DFT results

Crystal, Space group, Case, Theory, Remark, Result, observed
ordered Ga0.2Al0.8P, Cm, -, r2SCAN, -, lattice constant a 6.703 Å; lattice constant b 19.36 Å; lattice constant c 3.871 Å, -
AlNiCu, I4mm, "(100) surface plane, t_film = 5.9 Å", PBE, -, mean distance to the nearest neighbour 2.442 Å; distance between the film's outermost nuclei 4.333 Å; shortest distance between two atoms 2.406 Å, -
WTaS3Te, P3m1, "neutral W monovacancy, 24-atom supercell, referenced to the pure elements", optB88-vdW, -, formation energy 2.7 eV, -
NiTh, Pnma, -, PET-OMat-S (machine-learned potential), -, lowest optical phonon at the zone centre (negative if imaginary) 31.48 cm⁻¹, -
ordered CdS0.5Se0.5, P3m1, "neutral Se monovacancy (site 3 of 3), 36-atom supercell, referenced to the pure elements", BLYP, doubtful: it includes the strain energy of another functional's geometry, formation energy 1.7 eV, -
PdTh, Pnma, -, r2SCAN, -, volume 24 Å³/atom, volume = 24.25 Å³/atom (diffraction)
CdI2-type vanadium ditelluride, -, "sheet, 5 layers thick", LDA, -, computed band gap 0.0 eV, -
Ta2O5 (tantalum pentoxide), Pmmn, "(010) surface plane, t_film = 19.5 Å", HSE06@PBE, -, electron affinity 4.0 eV, Ta2O5 (phase not stated): electron affinity = 3.3 eV
ZrO2 (zirconia), Pca21, "(100) surface plane, t_film = 8.0 Å", PBEsol, doubtful: it includes the strain energy of another functional's geometry, surface energy 1.4 J/m2, "ZrO2 (monoclinic, P21/c): mean surface energy = 2.9 J/m² (surface enthalpy, hydrated surface, averaged over facets, calorimetry on nanoparticles)"
NiPd, -, "(100) film, approximately 13 Å thick, {111} in cubic notation", vdW-DF-C09, -, density of states within about 0.2 eV of the Fermi level 1.624 states/eV per atom; spin polarisation near the Fermi level -78.99 %; largest spin moment on one atom 0.855 μB, -
AlAs (aluminum arsenide), Imm2, "(110) biaxial strain, ε_∥ = -1.5%", r2SCAN, -, computed widest gap near the Fermi level 1.595 eV; computed gap between filled and empty levels 1.595 eV, "unstrained AlAs (cubic, F-43m): band gap = 2.16 eV (indirect)"
YAlO3 (yttrium orthoaluminate), R-3c, "(11-20) surface plane, t_film = 5.3 Å", PBE, -, electron affinity 2.3 eV, -